Computed values

K<sub>3</sub>Sr<sub>2</sub>Ca<sub>2</sub>Bi<sub>3</sub>F<sub>20</sub> [Amm2]; r2SCAN meta-GGA; shear modulus: 30 GPa; Young's modulus: 80 GPa
KAuO [I4/mmm]; r2SCAN meta-GGA; density: 6.44 g/cm³; energy above competing phases: -57 meV/atom; cohesive energy: 3.33 eV/atom
Ti<sub>9</sub>O<sub>17</sub> [Cmcm]; r2SCAN meta-GGA; elongation of the equilibrium shape: 1.26; flatness of the equilibrium shape: 1.01; share of the equilibrium shape on its main form of face: 43 %; mean surface energy of the equilibrium shape: 0.80 J/m²; formation energy of a 5 nm particle: -3.214 eV per atom; sphericity of the equilibrium shape: 0.86
NaLa<sub>5</sub>S<sub>8</sub> [I-4]; r2SCAN+rVV10; volume: 23.6 Å³/atom
VMo<sub>7</sub> [P4/mmm], (211)-oriented surface; r2SCAN meta-GGA; surface energy: 3.37 J/m2
GdLuO<sub>3</sub> [R-3]; an estimate of Ce³⁺'s light (PBEsol ΔSCF and a learned potential's force constants, scaled to measurement); estimated energy of Ce³⁺'s 5d-4f emission: 2.73 eV
PN<sub>2</sub>H [P2<sub>1</sub>2<sub>1</sub>2<sub>1</sub>]; HSE06 hybrid DFT; calculated least direct gap: 6.27 eV
Mn2Fe21B6 [Fm-3m]; r2SCAN meta-GGA (remark: the magnetic order is undecided); largest atomic moment: 3.81 μB; magnetisation: 1.61 T; size of the spin polarisation at Fermi level: 29 %; lead of parallel spins over the best other order: -11 meV per magnetic atom
Cu4Ti3O8 [R-3m]; HSE06 hybrid DFT; volume: 11.8 Å³/atom
Li7Ti12CuB32Cl [R3m, no. 160]; r2SCAN meta-GGA; shear modulus: 76 GPa; Young's modulus: 183 GPa
Hf<sub>2</sub>Co<sub>3</sub>Al [R-3m]; r2SCAN meta-GGA; formation energy: -0.36 eV/atom
ScPdSi [Pnma]; r2SCAN meta-GGA; shear modulus: 52 GPa; Young's modulus: 137 GPa
ZnBe<sub>4</sub>S<sub>5</sub> [P2<sub>1</sub>], start: r²SCAN; G0W0@r2SCAN; least direct gap by G0W0 from r2SCAN: 5.63 eV; excess of the least direct gap over the band gap by G0W0 from r2SCAN: 0.11 eV
Gd12YCu3O24 [P-1]; HSE06 hybrid DFT; volume: 13.8 Å³/atom
Ba<sub>2</sub>SrTeO<sub>6</sub> [C2/m]; G0W0@r2SCAN; calculated band gap by G0W0: 6.18 eV
Zn3CoSe4 [P-4m2]; r2SCAN meta-GGA; magnetic moment: 0.00 μB/atom
Li<sub>7</sub>PtO<sub>16</sub> [C2/m]; a learned potential, on a structure that the potential relaxed and DFT didn't; volume by a learned potential, on a structure that it relaxed and DFT didn't: 9.00 Å³ per atom; formation energy by a learned potential, on a structure that it relaxed and DFT didn't: -0.916 eV per atom; energy above rivals by a learned potential, on a structure that it relaxed and DFT didn't: 172 meV per atom
Sc2Zr2GeSi2Se [Pmmn]; r2SCAN meta-GGA; magnetic moment: 0.00 μB/atom
TlCu<sub>2</sub>VO<sub>5</sub> [P4mm]; r2SCAN+U+rVV10; bulk modulus: 53 GPa
ordered ScAs<sub>0.5</sub>P<sub>0.5</sub> [R-3m], (10-14)-oriented surface; DFT (PBEsol); surface energy: 0.84 J/m2
B4AsP3 [P-43m]; r2SCAN+rVV10; formation energy: -0.39 eV/atom
SbOF<sub>3</sub> [P2<sub>1</sub>/m]; r2SCAN+rVV10; magnetic moment: 0.00 μB/atom
GaGeAsO<sub>6</sub> [P312], (0001)-oriented surface; r2SCAN+rVV10; semilocal ionisation energy: 9.18 eV; semilocal electron affinity: 6.55 eV
TlGaO<sub>3</sub> [Pnma]; r2SCAN meta-GGA; electronic permittivity by r2SCAN: 5.94
RhBi4 [Im-3m]; r2SCAN meta-GGA; formation energy: 0.18 eV/atom
ZnFe<sub>2</sub>(SeO<sub>4</sub>)<sub>4</sub> [P-1]; r2SCAN+U; formation energy: -1.02 eV/atom
Co<sub>2</sub>TaSbO<sub>6</sub> [P-3], scheme: MBD-FI, parts: layers; HSE06 without dispersion (on r2SCAN+U+rVV10's structures); exfoliation energy in HSE06 without a dispersion term: -2.9 meV/Å²
LuAP (LuAlO<sub>3</sub>); PBE0; calculated band gap: 8.48 eV
YbNiGe [Pnma]; r2SCAN meta-GGA; volume: 17.2 Å³/atom
Sr<sub>2</sub>TiSnN<sub>4</sub> [I-4]; r2SCAN meta-GGA; volume: 16.4 Å³/atom
CaBeSi<sub>2</sub>C<sub>3</sub> [P6<sub>3</sub>/mmc]; DD-r2SCANH; excess of the least direct gap over the band gap by DD-r2SCANH: 1.19 eV
Ra<sub>2</sub>S [P-3m1], (01-12)-oriented surface; r2SCAN+D4; work function: 2.16 eV